Calculated properties

With HSE06, we obtain for a (010)-oriented PbN3Br surface (Pnma) (8.4-Å-thick slab) a calculated VBM–CBM gap of 3.94 eV.
With HISS, we obtain for a (010)-oriented Ca5SrS6 surface (C2/m) (6.0-Å-thick slab) a calculated VBM–CBM gap of 2.64 eV.
Calculations on PtSi2 (Pnnm) with rev-vdW-DF2 yield a calculated VBM–CBM gap of 0.00 eV.
In the lab, IrV3 (A15, Pm-3n) shows a band gap of 0 eV (a metal, no gap). Calculations on IrV3 (Fm-3m) with HISS+SOC yield a calculated VBM–CBM gap of 0.00 eV.
Calculations on the (010) surface of BaZnO2 (Pna21) (7.3 Å film) with HSE06 yield a calculated VBM–CBM gap of 3.50 eV.
Calculations on a (11-20)-oriented ordered ScTe0.5Se0.5 surface (R-3m) (13.8-Å-thick slab) with HISS yield a calculated VBM–CBM gap of 0.00 eV.
Calculations on a (010)-oriented CuNbTe2 surface (P21/m) (7.5-Å-thick slab) with HSE06 yield a calculated VBM–CBM gap of 0.90 eV.
Measurements on bulk La2Se3 (I-43d) find a band gap of 2.3 eV. Calculations on the (0001) surface of La2Se3 (R-3c) (6.5 Å film) with r2SCAN yield a calculated VBM–CBM gap of 2.19 eV.
With PBEsol, we obtain for YRuSn3 (I4mm) a calculated VBM–CBM gap of 0.00 eV.
With r2SCAN+rVV10, we obtain for a (110)-oriented NiIrY2 surface (Amm2) (8.4-Å-thick slab) a calculated VBM–CBM gap of 0.00 eV.
When V2Ca2O7 (P-1) is measured, the band gap is 2.67 eV (powder, UV-visible absorption edge). Calculations on V2Ca2O7 (C2/m) with HSE06 yield a calculated VBM–CBM gap of 4.91 eV.
Calculations on a (100)-oriented AlNaSe2 surface (I4/mcm) (11.3-Å-thick slab) with HSE06 yield a calculated VBM–CBM gap of 3.31 eV.
With HISS, we obtain for Ce2Br5 (P21/m) (remark: doubtful) a calculated VBM–CBM gap of 0.80 eV.
Calculations on the (010) surface of MnCo3Ga2 (Cmmm) (11.9 Å film) with HSE06 yield a calculated VBM–CBM gap of 0.00 eV.
With WC, we obtain for Cu4Ge (I4/m) a calculated VBM–CBM gap of 0.00 eV.
Calculations on a (110)-oriented CuTi3 surface (P4/mmm) (8.1-Å-thick slab) with LDA yield a calculated VBM–CBM gap of 0.00 eV.